Simulation summary

Task: estimate the PET-OMat-S (machine-learned potential) result for HfLu₂Au [No. 123].
Answer: bulk modulus 78 GPa

Q: What does PET-OMat-S+D3(BJ) (machine-learned potential) give for LiO [C2/m]?
A: The volume is 8.7 Å³ per atom.
Experimentally, LiO (P63/mmc) has a volume of 8.47 Å³/atom (diffraction).

Task: estimate the r²SCAN result for Ba4Zn3AgGe4 [I-42m].
Answer: volume 26.9 Å³ per atom

Task: estimate the DD-RSH-CAM result for Mg₆SO₃Se₂ [No. 1].
Answer: computed band gap 3.63 eV

Task: estimate the MACE-MPA-0 (machine-learned potential) result for TiPtGa [P63/mmc].
Answer: formation energy -0.84 eV per atom

Task: estimate the PET-OMat-S (machine-learned potential) result for ScTi₃Sb₂P₂ [No. 156].
Answer: lowest optical phonon at the zone centre (negative if imaginary) 87.07 cm⁻¹

Task: estimate the MACE-MPA-0 (machine-learned potential) result for HfTi₂Rh₃Ni₂B [No. 38].
Answer: shear modulus (Hill average) 70.06 GPa, Young's modulus (Hill average) 186.9 GPa, highest zone-centre vibration of the computed cell 473.5 cm⁻¹, energy of mixing from Hf3Rh3Ni2B and Ti3Rh3Ni2B in the P-62m structure 11.94 meV/atom, Poisson's ratio (Hill average) 0.334 and longitudinal speed of sound in a polycrystal 5.361 km/s

Q: What does r²SCAN give for Ga₂InNSb₂ [No. 44]?
A: The density of states within about 0.2 eV of the Fermi level is 0.064 states/eV per atom.